Computed values

CrRh4 in I4/m, -3% biaxial strain in the (001) plane | r2SCAN | magnetic moment: 0.35 μB/atom
KNbN2 in Fd-3m | HSE06 | cell volume per atom: 21.3 Å3/atom
B2Al4As5P in P3m1 | SevenNet-l3i5 (machine-learned potential) | G_H: 31.60 GPa | VRH Young's modulus: 83.18 GPa | elastic constant C11: 112.0 GPa | elastic constant C12: 56.04 GPa | elastic constant C13: 45.32 GPa | elastic constant C33: 168.5 GPa
C15 NbCo2 in Fd-3m, #227, -3.6% uniaxial strain along [111] | r2SCAN (remark: doubtful) | strain energy per atom: 20.10 meV/atom
C16H11N3 in P-1, #2 | PBE0 | calculated minimum vertical band gap: 3.339 eV
CaCuO2 in Cmmm, +3% biaxial strain in the (010) plane, other dimensions held | PBEsol+DMFT | largest long-lived d-shell local moment in the paramagnetic state: 0.795 μ_B | maximum equal-time d-shell moment: 0.921 μ_B
Mg2CdZnTe4 in I-42m, #121 | PBEsol | m_e*: 0.12 m_0
Cs2ScRuO6 in Fm-3m, #225 | PBEsol | mass density: 6.204 g/cm^3 | average nearest-neighbor distance: 2.131 Å | cell parameter a: 8.162 Å | Cs-site bond length averaged over the 12 nearest neighbours: 2.889 Å
Lu4CTe3 in Cmmm, #65 | SevenNet-0 (machine-learned potential) | G_H: 38.25 GPa | VRH Young's modulus: 97.52 GPa | ν (Hill average): 0.275 | polycrystalline longitudinal elastic wave velocity v_l: 3.634 km s⁻¹ | transverse wave speed c_T in a polycrystalline solid: 2.025 km s⁻¹ | Debye temperature derived from elastic moduli: 231.6 K
PtSe2 in P2_1/c, #14 | rev-vdW-DF2 | cell volume per atom: 22.1 Å3/atom [measured: PtSe2 (P-3m1): volume = 20.18 Å³/atom (diffraction)]
RbNbP2O8 in C2/m, #12 | AM05 | ΔE_f: -2.40 eV/atom
In5CuSe6S2 in R3m, #160 | r2SCAN | mass density: 5.660 g/cm^3 | average nearest-neighbor distance: 2.539 Å | cell parameter a: 7.882 Å | c: 19.23 Å | mean first-shell distance at the In site: 2.710 Å
LaLi3Al2 in P6/mmm, #191 | r²SCAN+rVV10 (remark: doubtful: it includes the strain energy of another functional's geometry) | ΔE_f: -0.10 eV/atom
Sr2TeSe2 in I4/mmm, #139, at 2 GPa | M08-HX | calculated E_gap: 3.90 eV
Sc2OsAg in P4/mmm, #123 | SevenNet-0 (machine-learned potential) | cell volume per atom: 18.5 Å3/atom
Ca2AlCrF10 in P-1, #2 | PBEsol | cell volume per atom: 13.5 Å3/atom